{"formula": "AlB₃N₃As", "sg": "Cm", "xc": "AM05", "average DOS within approximately ±0.2 eV of the Fermi level [states/eV per atom]": 0.127}
{"formula": "ScSnSbTe₄", "sg": "R3m", "case": "uniaxial strain ε = +1% along [0001]", "xc": "HSEsol", "theoretical Eg (direct) [eV]": 0.727}
{"formula": "YGaAl₂N₄", "sg": "Pmm2", "xc": "GAM", "static εr": 11.6}
{"formula": "InAl3P3As", "sg": "P3m1", "xc": "r²SCAN+D3(BJ)", "theoretical Eg (direct) [eV]": 2.094}
{"formula": "PbCO₂Cl", "sg": "C2/m", "case": "+2% biaxial (010) strain at constant perpendicular cell length", "xc": "r²SCAN", "lowest zone-centre optic mode frequency (negative when imaginary) [cm⁻¹]": 33.79, "mean high-frequency relative permittivity": 4.045, "directionally averaged long-wavelength refractive index": 2.011}
{"formula": "fct iron platinum", "case": "under an applied pressure of 12 GPa", "xc": "HSE06", "average DOS within approximately ±0.2 eV of the Fermi level [states/eV per atom]": 0.395, "spin polarisation in the vicinity of the Fermi level [%]": -47.20, "maximum local spin moment [Bohr magnetons]": 3.445, "experiment": "FePt (P4/mmm): ordered moment 2.8 μB (for Fe, by neutron diffraction, on a bulk sample)"}
{"formula": "Sc₃Co₂Ga", "sg": "P4/mmm", "case": "uniaxial strain ε = -3.6% along [001]", "xc": "PBEsol+DMFT", "largest screened d-shell local moment in the paramagnetic phase [Bohr magnetons]": 0.364, "instantaneous d-shell moment (maximum over sites) [Bohr magnetons]": 1.468, "m*/m_band": 1.548}
{"formula": "Sc3Ag2Zn3", "sg": "P-62m", "xc": "PET-OMAD-S (machine-learned potential)", "c44 [GPa]": 45.46, "Poisson's ratio from the Hill-averaged bulk and shear moduli": 0.342, "polycrystalline longitudinal sound velocity [km/s]": 4.418, "aggregate shear-wave velocity VS [km/s]": 2.165, "θD from elastic constants [K]": 274.2}
{"formula": "BaMg₂PAs", "sg": "P3m1", "xc": "PET-OMat-S (machine-learned potential)", "formation energy from the elements [eV per atom]": -0.94}
{"formula": "Cr₄PtGaS₈", "sg": "F-43m", "xc": "HSE06", "maximum local spin moment [Bohr magnetons]": 2.994}
{"formula": "γ-Ge3N4", "sg": "Fd-3m", "case": "+2% uniaxial strain along [001]", "xc": "evGW0@PBEsol", "theoretical band gap [eV]": 3.12}
{"formula": "Y2Sc2AlN5", "sg": "Immm", "xc": "PET-OMat-S (machine-learned potential)", "remark": "without LO-TO splitting", "maximum zone-center phonon frequency (no LO-TO splitting) [cm⁻¹]": 657}
{"formula": "SrCu₂O₃", "sg": "Pmmn", "case": "uniaxial strain ε = -1% along [001]", "xc": "PBEsol", "length of lattice vector a [Å]": 3.913, "b-axis lattice constant [Å]": 11.44, "c-axis length [Å]": 3.459, "D_calc [g/cm3]": 5.636, "average nearest-neighbor distance [Å]": 2.005, "shortest bond length from Sr to its first coordination sphere [Å]": 2.604}
{"formula": "Sr2LaNbO6", "sg": "I4/m", "xc": "r²SCAN+D3(BJ)", "electron effective mass [m_0]": 0.90}
{"formula": "AgZn₂GaO₄", "sg": "I-42m", "xc": "PBEsol", "average DOS within approximately ±0.2 eV of the Fermi level [states/eV per atom]": 0.216, "polycrystalline shear modulus in the Voigt-Reuss-Hill approximation [GPa]": 23.64, "Hill-averaged Young's modulus [GPa]": 66.96, "c11 [GPa]": 163.9, "c12 [GPa]": 134.8, "c13 [GPa]": 120.8}
{"formula": "AlCo3Pt2", "sg": "P2/m", "case": "on the lattice of FeCo3Pt2", "xc": "PBEsol", "average DOS within approximately ±0.2 eV of the Fermi level [states/eV per atom]": 1.260, "spin polarisation in the vicinity of the Fermi level [%]": -47.98, "maximum local spin moment [Bohr magnetons]": 1.263}
{"formula": "Ca₂AuN", "sg": "R3m", "xc": "PET-MAD-S 1.6 (machine-learned potential)", "cell volume per atom [A^3/atom]": 20.1, "experiment": "Ca2AuN (Cmcm): volume 19.89 Å³/atom (diffraction)"}
{"formula": "K₂CaIBr₃", "sg": "Cm", "xc": "PBEsol", "lowest zone-centre optic mode frequency (negative when imaginary) [cm⁻¹]": 40.39, "mean high-frequency relative permittivity": 3.157, "directionally averaged long-wavelength refractive index": 1.777}
{"formula": "Ga₂AlN₂P", "sg": "Imm2", "case": "+2.4% biaxial (001) strain at constant perpendicular cell length", "xc": "HSE06", "theoretical Eg (direct) [eV]": 1.153}
{"formula": "ordered Mg₀.₇₅Hg₀.₂₅Se", "sg": "Cmmm", "xc": "HSE06", "D_calc [g/cm3]": 5.726, "average nearest-neighbor distance [Å]": 2.730, "length of lattice vector a [Å]": 7.800, "b-axis lattice constant [Å]": 11.17, "c-axis length [Å]": 3.922, "⟨dNN⟩ (Hg site, 6-fold coordination) [Å]": 2.829}
{"formula": "TiSn", "sg": "P6₃/mmc", "case": "using the TiGe cell parameters", "xc": "vdW-DF-C09", "remark": "without LO-TO splitting", "maximum zone-center phonon frequency (no LO-TO splitting) [cm⁻¹]": 364}
{"formula": "Sc₄GeO₈", "sg": "C2/m", "xc": "PBEsol", "bulk modulus K [GPa]": 132}
{"formula": "GaAu2Sb", "sg": "R-3m", "xc": "HSE06", "average DOS within approximately ±0.2 eV of the Fermi level [states/eV per atom]": 0.357, "mean Fermi speed [10⁵ m/s]": 13.10}
{"formula": "Al5P3As2", "sg": "R3m", "case": "+2.4% biaxial strain in the (0001) plane", "xc": "r²SCAN", "cell volume per atom [A^3/atom]": 22.2}